First-principles data

| compound | space group | case | experimental value | method | result |
|---|---|---|---|---|---|
| NaAg2CrF6 | P21/c | - | - | PBE+U | largest spin moment on one atom 2.920 μB |
| Fe2CoNiB4 | Pm | +1% biaxial strain in the (001) plane | - | GGA-PBE | magnetic moment 0.15 μB/atom |
| PtNiSi2 | Pmc21 | on the lattice of PtPdSi2 | - | r²SCAN | theoretical band gap 0.00 eV |
| In2AlP2Sb | No. 44 | (001) plane strained biaxially by -1% | - | GGA-PBEsol | longest distance from Al to its first shell of neighbours 2.615 Å; strain normal to the (001) plane 1.084 % |
| cubic calcium titanium trioxide | No. 221 | - | CaTiO3 (orthorhombic perovskite, Pnma): smallest direct gap 3.5 eV (Gamma-Gamma, approximate) | HSE06 | theoretical smallest direct gap 3.916 eV |
| Ti3MoCN | No. 44 | -3% [010] uniaxial strain | - | r²SCAN | density of states within about 0.2 eV of the Fermi level 0.545 states/eV per atom; energy relative to the unstrained cell 12.78 meV/atom; uniaxial stress, positive in tension -9.866 GPa |
| RbK5Cl6 | C2/m | +1.5% biaxial strain in the (100) plane | - | PET-MAD-S 1.6 (machine-learned potential) | volume 32.4 Å³/atom |
| GeSe (germanium(II) selenide) | - | 2D sheet, uniaxial strain ε_xx = +6%, x ∥ shortest lattice vector | - | HSE06@PBE | electron affinity 3.64 eV |
| ScGaAl2S6 | No. 146 | - | - | MACE-MPA-0 (machine-learned potential) | bulk modulus 91 GPa |
| Ge3Sn3N8 | No. 146 | - | - | PET-OMAD-S (machine-learned potential) | shear modulus (Hill average) 51.08 GPa; Young's modulus (Hill average) 135.2 GPa; elastic constant C11 202.6 GPa; elastic constant C12 82.74 GPa; elastic constant C13 76.28 GPa; elastic constant C33 278.3 GPa |
| Co4B3 | No. 15 | - | - | GGA-PBE | density of states within about 0.4 eV of the Fermi level 0.945 states/eV per atom; spin polarisation near the Fermi level -25.31 %; largest spin moment on one atom 0.331 μB |
| quartz-type boron orthophosphate | - | - | volume 9.48 Å³/atom (diffraction) | SevenNet-0 (machine-learned potential) | volume 10.0 Å³/atom |
| Sr3HfTiO7 | No. 107 | (001) plane strained biaxially by -2.4% | - | GGA-PBEsol | theoretical band gap 2.01 eV |
| GaAlN2 | No. 26 | -3% [010] uniaxial strain | Al0.5Ga0.5N (alloy, P63mc): electronic permittivity 4.4 (film, in the basal plane, infrared ellipsometry) | GGA-PBEsol | lowest optical phonon at the zone centre (negative if imaginary) 143.8 cm⁻¹; mean electronic relative permittivity 5.146; long-wavelength refractive index (mean over directions) 2.268 |
| KO4Cl | No. 216 | at a pressure of 3 GPa | KO4Cl (F-43m) at ambient pressure: volume 17.37 Å³/atom (diffraction) | GGA-PBE | volume 16.2 Å³/atom |
| Fe2Pt3Ni3 | P4mm | +1% uniaxial strain along [001] | - | GGA-PBEsol | theoretical band gap 0.00 eV |